Calculations on CuPdPuO6 (space group P-1) with r2SCAN+U yield a Js of 0.22 T.
Calculations on SrY2In2 (space group P4/mbm) with r2SCAN meta-GGA yield a Js of 0.092 T and a spin polarization P at the Fermi energy of 9 %.
With r2SCAN meta-GGA, we obtain for Rh8Sn (space group I4/mmm) a Js of 0.18 T and a spin polarization P at the Fermi energy of 5 %.
Calculations on Sc5Co2Ni (space group I4/mcm) with r2SCAN meta-GGA yield a Js of 0.025 T and a spin polarization P at the Fermi energy of 22 %.
With r2SCAN meta-GGA, we obtain for Y3Zn3Al2 (space group Cmcm) a Js of 0.029 T and a spin polarization P at the Fermi energy of 35 %.
Calculations on MnPt5 (space group Cmmm) with r2SCAN meta-GGA yield a Js of 0.67 T and a spin polarization P at the Fermi energy of 23 %.
With r2SCAN meta-GGA, we obtain for SrEu(CN2)I2 (space group Cm) a Js of 0.40 T.
Calculations on Mo5Mn5Si6 (space group Amm2) with r2SCAN meta-GGA yield a Js of 0.73 T and a spin polarization P at the Fermi energy of 25 %.
With r2SCAN+U+rVV10, we obtain for CsTiSnBr6 (space group C2) a Js of 0.034 T.
With r2SCAN meta-GGA, we obtain for Ta2V11 (space group R-3m) a Js of 0.016 T and a spin polarization P at the Fermi energy of 7 %.
Calculations on Na2Rh3O6 (space group C2/m) with r2SCAN meta-GGA yield a Js of 0.090 T and a spin polarization P at the Fermi energy of -69 %.
Measurements on Ni0.5Pt0.5 (alloy, Fm-3m) find a saturation moment per atom of 0.22 μB (average moment per atom). Calculations on NiPt (space group P-1) with r2SCAN meta-GGA yield a Js of 0.55 T and a spin polarization P at the Fermi energy of -58 %.
Calculations on VWCr2 (space group P4/mmm) with r2SCAN meta-GGA yield a Js of 0.15 T and a spin polarization P at the Fermi energy of -41 %.
Calculations on BiPdF6 (space group Fm-3m) with r2SCAN meta-GGA yield a Js of 0.076 T and a spin polarization P at the Fermi energy of 100 %.
With r2SCAN+U+rVV10, we obtain for Na3Mn2Cl8 (space group C2/m) a Js of 0.35 T and a spin polarization P at the Fermi energy of 100 %.
Calculations on RbCaMn2Br8 (space group P-3) with r2SCAN+U+rVV10 yield a Js of 0.27 T and a spin polarization P at the Fermi energy of 100 %.
With r2SCAN meta-GGA, we obtain for Pu(PO4)F (space group Pnma) a Js of 0.49 T.
Calculations on Li4Cr2Sn3V3O16 (space group P1) with r2SCAN+U yield a Js of 0.039 T.
Calculations on TiNi2Pt8 (space group C2/m) with r2SCAN meta-GGA yield a Js of 0.20 T and a spin polarization P at the Fermi energy of -30 %.
Calculations on ReCl5 (rhenium pentachloride) (space group P2_1/c) with r2SCAN+rVV10 yield a Js of 0.16 T and a spin polarization P at the Fermi energy of 100 %.
Calculations on Sr2AuUS5 (space group Cmc2_1) with r2SCAN meta-GGA yield a Js of 0.072 T and a spin polarization P at the Fermi energy of 57 %.
Calculations on NaTl2MnBr6 (space group P-1) with r2SCAN+U+rVV10 yield a Js of 0.16 T.
Calculations on MoPt6In (space group P4/mmm) with r2SCAN meta-GGA yield a Js of 0.10 T and a spin polarization P at the Fermi energy of 52 %.
Calculations on TlBiMnF6 (space group P-31c) with r2SCAN+U yield a Js of 0.33 T.